Simulation summary

| Formula | Space group | measured | Functional | Remark | Result |
|---|---|---|---|---|---|
| C4H9Br2NO2 | P212121 | volume = 11.99 Å³/atom (153 K, diffraction) | r2SCAN+rVV10 | - | average volume per atom 12 Å³/atom |
| tetragonal Hf5Si4 | No. 92 | - | r2SCAN | - | ΔE_f -0.8 eV atom⁻¹ |
| rhombohedral TlGdS2 | No. 166 | - | HSE06 | - | calculated E_gap 2.2 eV |
| tetragonal Y4NiAg3 | No. 123 | - | r2SCAN | metallic, and in good metals electrons carry most of the heat | B/G ratio 2.65; longitudinal wave velocity 4.10 km/s; transverse acoustic velocity 2.06 km/s; Debye sound velocity v_D 2.31 km/s; Debye temperature 243 K; lower limit of lattice thermal conductivity 0.57 W/(m K) |
| RbFeRuCl6 | C2 | - | r2SCAN+U+rVV10 shifted to the HSE06 gap | - | n_b(589 nm) 1.90; index of refraction at 589 nm for light polarized 40° from the c-axis 1.90; refractive index for 589 nm light polarised at an angle of 41° to the a-axis 1.92 |
| cubic SrPdAg4 | No. 216 | - | r2SCAN | - | unscreened Drude plasma frequency ħω_p 4.90 eV; lowest-energy plasmon 6.87 eV; interband absorption onset energy 0.48 eV; localized surface plasmon resonance quality factor −ε_1/ε_2 at 633 nm 1.0; solar absorptance α_s (opaque) 32 %; daylight transmittance of a 10 nm film 42 % |
| trigonal K3YU2O9 | No. 164 | - | r2SCAN | - | V_zz at the Y nucleus -0.53 ×10²¹ V/m²; Y-site field-gradient asymmetry parameter 0.00; V_zz at the U nucleus 5.53 ×10²¹ V/m²; U-site field-gradient asymmetry parameter 0.00 |
| rhombohedral Y2ScInS6 | No. 146 | - | r2SCAN | - | pressure derivative of the band gap 14.5 meV/GPa; calculated bandgap volume deformation potential α_V -1.11 eV; calculated change in the smallest direct energy gap per unit volumetric strain -1.99 eV; K 77.1 GPa |